Calculated properties

| Compound | Space group | Case | Theory | Remark | Calculated E_g [eV] | measured |
|---|---|---|---|---|---|---|
| Ga₂AlP₃(112̄0) slab | P3m1, No. 156 | film thickness 5.8 Å | PBEsol | - | 0.5 | - |
| Si₂GeC | Ama2, No. 40 | - | MS2 | - | 0.0 | - |
| ordered Sc₀.₆Al₀.₄N | C2/m, No. 12 | - | r2SCAN | - | 0.9 | - |
| In2GaPAs2 | P3m1 | (11-20) surface, 8.4 Å film | HSE06 | - | 1.7 | - |
| HfZrTi₂O₈(100) slab | I4̄m2, No. 119 | film thickness 10.2 Å | PBE | - | 3.0 | - |
| MgO | Fm-3m | - | HSE06+D3(BJ) | - | 6.2 | band gap = 7.5 eV (rocksalt, direct) |
| MgGeN₂(112̄0) slab | P3m1, No. 156 | film thickness 6.4 Å | HSE06 | - | 2.2 | MgGeN2 (Pna21): band gap = 4.28 eV (film, optical transmittance) |
| B1 AgCl | - | - | HSE06@PBE | - | 2.3 | band gap = 3.2 eV (rock-salt, 300 K, indirect) |
| tetragonal scheelite BiVO₄ | I4₁/a, No. 88 | - | r2SCAN | - | 2.4 | - |
| ordered AlAs₀.₂₅Sb₀.₇₅ | Cm, No. 8 | - | PBEsol | - | 0.8 | - |
| monoclinic ZrO2 | P21/c | (001) surface, 8.0 Å film | HSEsol | doubtful: the cells may differ in a second way, such as a distortion that only some of them made, so their differences needn't come from the stated change | 5.4 | bulk ZrO2 (P21/c): band gap = 5.5 eV |
| wurtzite AlP(101̄0) slab | P6₃mc, No. 186 | film thickness 13.3 Å | HSE06@PBE | - | 2.5 | bulk AlP (F-43m): band gap = 2.45 eV (300 K, indirect) |
| HfTiSi | Cmcm, No. 63 | - | r2SCAN | - | 0.0 | - |
| Mg2SSe | P4/mmm | (110) surface, 5.3 Å film | PBEsol | - | 2.8 | - |
| InGa₂AlAs₃N | Cm, No. 8 | - | r2SCAN | doubtful: the gap is so narrow that the bands may be crossed or inverted | 0.1 | - |
| Pb₂HfTiO₆ | P4mm, No. 99 | - | HSE06 | doubtful: the step to a band edge, which was taken from another method's bands, may not hold here | 3.8 | - |